Calculations on GeSi3 (R3m, rhombohedral) (+1.5% equibiaxial strain in (0001)) with GGA-PBEsol yield an E_strain of 5.756 meV/atom and an average in-plane stress (tensile positive) of 2.849 GPa. With GGA-PBE, we obtain for the Ru-Ir-Co compound RuIrCo (P3m1, trigonal) a density of electronic states g(E) within roughly 0.4 eV on either side of the Fermi level of 1.197 states/eV per atom and a highest spin magnetic moment among all atomic sites of 1.367 Bohr magnetons. Calculations on Mo2SSe2Te (P3m1, trigonal) with LDA yield a lowest optical phonon frequency at Γ (imaginary shown as negative) of 28.21 cm-1. Calculations on the indium gallium aluminum nitride In4GaAlN6 (Cm, monoclinic) ([100] axis strained uniaxially by -2.4%) with GGA-PBEsol yield a hole conductivity effective mass (directional harmonic mean) of 0.222 m0, an E_strain of 4.931 meV/atom and an axial stress under uniaxial loading (tensile positive) of -4.519 GPa. With LDA, we obtain for the platinum cobalt nickel silicide PtCoNi2Si2 (P3m1, trigonal) a calculated density of 10.55 g/cm3, a mean distance to the closest neighbouring atom of 2.341 Å, a lattice parameter along the a axis of 3.886 Å, a cell length c of 5.146 Å and an average of the 10 shortest interatomic distances from the Co site of 2.461 Å. Calculations on the magnesium zinc oxide MgZn3O4 (I-42m, tetragonal) (-1.5% equibiaxial strain in (100)) with rigid-ion Morse (force field) yield an E_strain of 1.363 meV/atom and an average in-plane stress (tensile positive) of -1.283 GPa. With GGA-PBEsol, we obtain for beta-dimolybdenum nitride ((001) biaxial strain, ε∥ = +3.6%, ε⊥ = 0) a density of electronic states g(E) within roughly 0.2 eV on either side of the Fermi level of 0.727 states/eV per atom, an E_strain of 66.62 meV/atom and an average in-plane stress (tensile positive) of 22.84 GPa. With GGA-PBE, we obtain for the indium gallium oxide InGaO3 (Cm, monoclinic) ([010] axis strained uniaxially by -2.4%) (remark: doubtful: the result may have an error that comes from the set-up or the analysis) a distance from oxygen to the furthest atom in its first coordination sphere of 2.200 Å. Calculations on the lithium niobium bismuth oxide Li2NbBiO6 (R3, rhombohedral) (+3.6% equibiaxial strain in (0001)) with MACE-MPA-0 (machine-learned potential) yield an average volume per atom of 13.3 Å3/atom. Calculations on Ti2SiGe (Pmmm, orthorhombic) (-3% equibiaxial strain in (001)) with PET-MAD-S 1.6 (machine-learned potential) yield an average volume per atom of 14.7 Å3/atom. With MACE-MPA-0 (machine-learned potential), we obtain for NbC (P-6m2) a Voigt–Reuss–Hill shear modulus of 81.64 GPa, an E_VRH of 226.7 GPa, an elastic stiffness constant C11 of 469.6 GPa, an elastic stiffness constant C12 of 272.1 GPa, an elastic stiffness constant C13 of 247.5 GPa and an elastic stiffness constant C33 of 584.0 GPa. In experiments on NbC (Fm-3m), the Young's modulus is 580 GPa. In experiments on NbC (cubic, Fm-3m), the shear modulus is 200 GPa (293 K). Calculations on BaCl2 (P-62m) with PET-MAD-S 1.6+D3(BJ) (machine-learned potential) yield an average volume per atom of 28.9 Å3/atom. Experimentally, BaCl2 (Fm-3m) has a volume of 32.95 Å³/atom (diffraction).